First-principles data

ilmenite sodium antimonate by LAK -> electron effective mass m* 0.39 mₑ
ordered Sc$_{0.5}$Ga$_{0.5}$N (space group P3m1) by PBE0 -> calculated direct band gap 3.878 eV
Cu$_{6}$NBr$_{3}$ (space group Fm$\bar{3}$m) by GGA-PBEsol -> heat of formation 0.2 eV/atom
TlInAsBr (space group Fmmm), -2% biaxial strain in the (100) plane by rVV10 -> electronic density of states at the Fermi level N(E$_{F}$) 0.286 states/eV per atom
NbW2MoTe8 (space group P-6m2) by LDA -> density of states within about 0.4 eV of the Fermi energy 0.279 states/eV per atom
Au3Cu3Sn5Bi (space group P3m1), +1.6% biaxial strain in the (0001) plane by PET-OMAD-S (machine-learned potential) -> energy difference ΔE with respect to the unstrained lattice 4.385 meV/atom, average of the two in-plane principal stresses (tension taken as positive) 2.077 GPa
PdReS$_{4}$ (space group Imma) by GGA-PBEsol -> heat of formation -0.2 eV/atom
WMoP2I2 (space group P-6m2) by PET-OMat-S (machine-learned potential) (remark: doubtful: it includes the strain energy of another functional's geometry) -> heat of formation 0.4 eV/atom
ordered Sn$_{0.125}$Ge$_{0.125}$Si$_{0.75}$ (space group P$\bar{4}$2m), P = 6 GPa by GGA-PBEsol -> a-axis lattice constant 5.477 Å, c-axis lattice parameter 5.481 Å, ρ$_{calc}$ 3.635 g/cm^3, average nearest-neighbor distance 2.350 Å
La$_{3}$Y$_{3}$TaNbS$_{14}$ (space group P1) by LDA -> calculated direct band gap 0.976 eV
ordered Sn$_{0.5}$Ge$_{0.5}$S (space group P4/nmm) by WC (remark: doubtful: it includes the strain energy of another functional's geometry) -> heat of formation -0.2 eV/atom
MgZn2O3 (space group Cm), Cm order with 50% unlike pairs by GGA-PBEsol -> heat of formation -1.9 eV/atom
Cs$_{2}$YAuCl$_{6}$ (space group Fm$\bar{3}$m) by GGA-PBE -> mean atomic volume 32 Å³/atom
B2 TiRu (space group Pm-3m) by rSCAN -> mean atomic volume 14 Å³/atom [experimental value: volume = 14.42 Å³/atom (diffraction)]
h-BN (space group P63/mmc), -2.4% uniaxial strain along [11-20] by GFN1-xTB (tight binding) -> electron effective mass m* 0.71 mₑ
Ge$_{2}$SiN$_{4}$ (space group Cc) by HSE06+D3(BJ)-ATM -> calculated direct band gap 4.255 eV
MnHg (space group P4/mmm), constrained to the PdHg lattice by GGA-PBEsol -> C$_{12}$ 60.72 GPa, C$_{13}$ 85.29 GPa, C$_{33}$ 112.3 GPa, C$_{44}$ 56.04 GPa, largest single-site spin moment (m$_{max}$) 3.616 Bohr magnetons, Hill-averaged Poisson ratio 0.339 [experimental value: unstrained MnHg (Pm-3m): ordered moment = 3.7 μB (powder, for Mn, neutron diffraction)]
ZrO2 (space group P42/nmc), -2.4% uniaxial strain along [001] by MACE-MPA-0 (machine-learned potential) -> energy difference ΔE with respect to the unstrained lattice 6.061 meV/atom, uniaxial stress σ (positive in tension) -7.148 GPa
RuCo$_{2}$PdSi$_{8}$ (space group P4/mmm) by SCAN -> density of states within about 0.4 eV of the Fermi energy 0.303 states/eV per atom
4H-silicon carbide, (0001) plane strained biaxially by +2.4% by PET-OMat-S (machine-learned potential) -> mean atomic volume 11 Å³/atom [experimental value: unstrained SiC (R3m): volume = 10.36 Å³/atom (diffraction)]
AgCoF$_{4}$ (space group P2$_{1}$3) by PBE+U -> mean atomic volume 16 Å³/atom
rock-salt TiN (space group Fm-3m), +3% uniaxial strain along [001] by GFN1-xTB (tight binding) (remark: without LO-TO splitting) -> highest-frequency Γ mode without LO–TO splitting 303 1/cm
ordered Ge$_{0.5}$Si$_{0.5}$C (space group P3m1) by GGA-PBEsol (remark: doubtful: the cell isn't fully relaxed) -> heat of formation 0.6 eV/atom
Mn2AlBi (space group Pmn21) by GGA-PBE -> ρ$_{calc}$ 8.073 g/cm^3, average nearest-neighbor distance 2.638 Å, a-axis lattice constant 4.280 Å, b-axis length 6.102 Å, c-axis lattice parameter 5.448 Å, average Bi-site bond length (7 nearest neighbors) 2.977 Å